First-principles data

With r2SCAN, we obtain for Sc2PbZrO6 [R3] (remark: without LO-TO splitting) a highest zone-center phonon frequency of 668 cm-1.

With PBEsol, we obtain for Ag5Al [P4/mmm] (at 3 GPa) (remark: without LO-TO splitting) a highest zone-center phonon frequency of 265 cm-1.

Calculations on CuC2N2S2 [P-1] with r2SCAN+D3(BJ) (remark: not the ground state; without LO-TO splitting) yield a highest zone-center phonon frequency of 2177 cm-1.

Calculations on YGdAl4 [F-43m] with PBEsol (remark: without LO-TO splitting) yield a highest zone-center phonon frequency of 394 cm-1.

Calculations on MgCd3Te4 [P3m1] (on the lattice of MgZn3Te4) with PBEsol (remark: without LO-TO splitting) yield a highest zone-center phonon frequency of 315 cm-1.

With PBEsol, we obtain for Ta3V2 [I4/mmm] (remark: without LO-TO splitting) a highest zone-center phonon frequency of 232 cm-1.

With rev-vdW-DF2, we obtain for 2H-tungsten disulfide [P63/mmc] (+2.25% shear strain between [0001] and [1-100]) (remark: without LO-TO splitting) a highest zone-center phonon frequency of 433 cm-1. In experiments on unstrained WS2 (P63/mmc), the highest zone-centre phonon is 438.3 cm⁻¹ (powder, 300 K, infrared reflectance).

With HSE06, we obtain for Mg2GeSn [I4/mmm] (remark: without LO-TO splitting) a highest zone-center phonon frequency of 219 cm-1.

With rVV10, we obtain for beta-zirconium nitride bromide (remark: without LO-TO splitting) a highest zone-center phonon frequency of 575 cm-1.

Calculations on GeSi3 [I-42d] (+3% uniaxial strain along [100]) with r2SCAN (remark: without LO-TO splitting) yield a highest zone-center phonon frequency of 491 cm-1. In the lab, Si0.75Ge0.25 (diamond-type random alloy, Fd-3m) shows a highest zone-centre phonon of 502 cm⁻¹ (film, 300 K, Raman scattering).

Calculations on Cs2SrMnI2Br4 [I4/mmm] with r2SCAN (remark: without LO-TO splitting) yield a highest zone-center phonon frequency of 163 cm-1.

With PBEsol, we obtain for K2TlAsCl6 [R3] (+1.6% biaxial strain in the (11-20) plane) (remark: without LO-TO splitting) a highest zone-center phonon frequency of 252 cm-1.

Calculations on Mo2IrRh [Cmmm] with HSE06 (remark: without LO-TO splitting) yield a highest zone-center phonon frequency of 221 cm-1.

Calculations on ScRhNiIn [F-43m] with r2SCAN (remark: without LO-TO splitting) yield a highest zone-center phonon frequency of 237 cm-1.

With SevenNet-l3i5 (machine-learned potential), we obtain for Hg2SSe [I41/amd] (at 2 GPa) (remark: without LO-TO splitting) a highest zone-center phonon frequency of 230 cm-1.

With PBEsol, we obtain for Nb2Mo4RhPt [Pmmm] (remark: without LO-TO splitting) a highest zone-center phonon frequency of 323 cm-1.

Calculations on CuAl2AsSe2 [I-4m2] with r2SCAN (remark: without LO-TO splitting) yield a highest zone-center phonon frequency of 406 cm-1.

Calculations on Sc4InAl [P-6m2] (+4.5% shear strain between [0001] and [1-100]) with r2SCAN (remark: without LO-TO splitting) yield a highest zone-center phonon frequency of 287 cm-1.

Calculations on potassium oxide [Pnma] with PBEsol (remark: without LO-TO splitting) yield a highest zone-center phonon frequency of 319 cm-1.

With MACE-MPA-0 (machine-learned potential), we obtain for Mg2Cd4S5Se [Pmm2] (remark: without LO-TO splitting) a highest zone-center phonon frequency of 309 cm-1.

Calculations on K2AgIrH6 [P-3m1] with MACE-MPA-0 (machine-learned potential) (remark: without LO-TO splitting) yield a highest zone-center phonon frequency of 1908 cm-1.

Calculations on 1T-platinum diselenide [P-3m1] with HSE06+D3(BJ) (remark: doubtful: it relaxed to a cell whose proportions differ from the given one's by over 8%; without LO-TO splitting) yield a highest zone-center phonon frequency of 241 cm-1.

With MACE-MPA-0 (machine-learned potential), we obtain for CsCl-type cobalt aluminide (remark: without LO-TO splitting) a highest zone-center phonon frequency of 289 cm-1.

Calculations on LiScAgAl [F-43m] with HSE06 (remark: without LO-TO splitting) yield a highest zone-center phonon frequency of 377 cm-1.

With HSE06+D3, we obtain for LuHTeSe [Pm] (on the lattice of YHTeSe) (remark: without LO-TO splitting) a highest zone-center phonon frequency of 2411 cm-1.

With r2SCAN, we obtain for ScFe2In [Fm-3m] (remark: doubtful; without LO-TO splitting) a highest zone-center phonon frequency of 206 cm-1.

Calculations on Heusler GdCu2In with PET-OMat-S (machine-learned potential) (remark: without LO-TO splitting) yield a highest zone-center phonon frequency of 153 cm-1.

Calculations on Sn2Ge9Si [P3m1] with r2SCAN (remark: without LO-TO splitting) yield a highest zone-center phonon frequency of 381 cm-1.

With PBEsol, we obtain for GaAlBiSb [Cc] (+3% shear strain between [001] and [010]) (remark: without LO-TO splitting) a highest zone-center phonon frequency of 304 cm-1.

Calculations on FrCu3S2 [P-3m1] with PBEsol (remark: without LO-TO splitting) yield a highest zone-center phonon frequency of 436 cm-1.

With PBEsol, we obtain for LaLuCu2O2Te2 [P4mm] (remark: without LO-TO splitting) a highest zone-center phonon frequency of 453 cm-1.

With PBEsol, we obtain for Pt2NiAl3 [R3m] (-0.5% biaxial strain in the (11-20) plane) (remark: without LO-TO splitting) a highest zone-center phonon frequency of 327 cm-1.